Q: What does r²SCAN+rVV10, against HSE06's band edges give for Sn on Sb's site in In4Sb3As (P-43m)?
A: The defect's acceptor level, above the valence-band top is 0.07 eV and the defect's deepest level, from the nearer band edge is 0.07 eV.

Q: What does HSE06+D3 give for Pb2Bi2Te5 (P-3m1)?
A: The volume is 32.4 Å³ per atom.

Q: What does r²SCAN+U+rVV10 give for Al2 Fe2 Se5 (#8)?
A: The density is 4.61 g/cm³.

Task: estimate the DFT (r2SCAN) result for Bi15 Ga1 Gd16 O48 (#146).
Answer: density 8.64 g/cm³, energy above competing phases 101 meV/atom and cohesive energy 5.43 eV/atom

Task: estimate the r²SCAN+rVV10 result for Bi3 Y5 (#193).
Answer: volume 28.8 Å³ per atom
Experimentally, Bi3 Y5 (Pnma) has a volume of 28.87 Å³/atom (diffraction).

Q: What does DFT (r2SCAN) give for the B32 LiGa (331) surface?
A: The surface energy is 0.70 J/m².

Task: estimate the r²SCAN+rVV10 result for the Ag1 Cd1 In1 Se3 (010) surface (#8).
Answer: ionization energy 5.72 eV

Task: estimate the DFT (r2SCAN) result for B3 La1 Ni1 O7 (#67).
Answer: magnetic moment 0.00 μB per atom

Q: What does DFT (r2SCAN) give for the (10-11) surface of Hf2CdN (P63/mmc)?
A: The surface energy is 1.78 J/m².

Task: estimate the DFT (r2SCAN) result for Y2InSn3 (Cmmm).
Answer: bulk modulus 63 GPa

Q: What does DFT (r2SCAN) give for the (114) surface of tetragonal scheelite BiVO4 (I41/a) (remark: perhaps lowered by a distortion)?
A: The surface energy is 0.49 J/m².

Q: What does r²SCAN for the defects, against the other code's G0W0 band edges give for ScB3O6 (Ibam)?
A: The p-type doping limit above G0W0's valence-band top is 2.04 eV and the n-type doping limit below G0W0's conduction-band bottom is 1.56 eV.

Q: What does hybrid DFT (HSE06) give for O3 Rh1 Tb1 (#62) (remark: 4f levels left out)?
A: The calculated least direct gap is 2.58 eV.

Q: What does the study of a defect (r²SCAN+rVV10, against HSE06's band edges) give for interstitial Cl in AgGaTeSe (I212121)?
A: The defect's formation energy in mid-gap, under the growth that favours it is 1.76 eV and the interstitial's formation energy in mid-gap, from its element is 0.16 eV.

Q: What does DFT (r2SCAN) give for the Ir4 Nd11 Tl9 (010) surface (#65)?
A: The surface energy is 0.97 J/m².

Q: What does DFT (r2SCAN) give for the Mg24 Ni3 O32 Sn1 Zn4 (001) surface (#139)?
A: The work function is 3.50 eV.

Task: estimate the DFT (r2SCAN) result for V2GaN MAX phase (non-spin-polarized).
Answer: formation energy -0.86 eV per atom

Q: What does DFT (r2SCAN) give for Au6 Cu7 (#166)?
A: The shear modulus is 25 GPa and the Young's modulus is 71 GPa.

Q: What does DFT (r2SCAN) give for chalcopyrite copper gallium sulfide (#122)?
A: The volume is 18.6 Å³ per atom.
In the lab, it shows a volume of 18.75 Å³/atom (diffraction).

Q: What does DFT (r2SCAN) give for ordered Ge0.125Si0.875 (#160) (remark: no self-trapped carrier was found)?
A: The hole self-trapping energy is 0.00 eV.

Q: What does DFT (r2SCAN) give for Al1 Fe3 Si5 Ta3 (#71)?
A: The volume is 13.1 Å³ per atom.

Task: estimate the DFT-LDA result for γ-Nb4N3.
Answer: formation energy -1.34 eV per atom

Q: What does r²SCAN+U give for a neutral Mn vacancy in Cs4MnF6 (R-3c)?
A: The change of the net moment by a vacancy is -7 μB.

Task: estimate the the study of adsorption in HSE06+D4 (starting from r²SCAN's structures) result for the (110) surface of CrTiTaO6 (P42nm).
Answer: adsorption energy of CO by HSE06+D4 -0.91 eV

Q: What does the study of a defect (r²SCAN+rVV10, against HSE06's band edges) give for interstitial Ga in Mg4Se3S (R3m)?
A: The defect's formation energy in mid-gap, under the growth that favours it is 1.95 eV and the interstitial's formation energy in mid-gap, from its element is 1.95 eV.

Q: What does DFT (r2SCAN) give for BaAl2Ti2O8 (P-3)?
A: The formation energy is -3.30 eV per atom.

Q: What does r²SCAN+rVV10 give for As2 Er3 Te1 (#164)?
A: The density is 8.68 g/cm³, the energy above competing phases is 3 meV/atom and the states at Fermi level is 0.21 per eV per atom.

Q: What does r²SCAN+U give for GdCrO4 (I41/amd)?
A: The formation energy is -2.75 eV per atom.

Task: estimate the r²SCAN+U result for a neutral O vacancy defect in O9 Pb3 Ti2 Zr1 (#25) (O-rich growth conditions).
Answer: formation energy 5.22 eV

Task: estimate the r²SCAN+rVV10 result for the (10-14) surface of Ba2CuO2Br (R-3m).
Answer: ionization energy 3.61 eV

Q: What does RPA on RPBE's orbitals, for r²SCAN's lowest face give for BaPo (Fm-3m)?
A: The surface energy by the RPA is 0.36 J/m².

Q: What does DFT (r2SCAN) give for Ba3 O4 Y1 (#12)?
A: The magnetic moment is 0.00 μB per atom.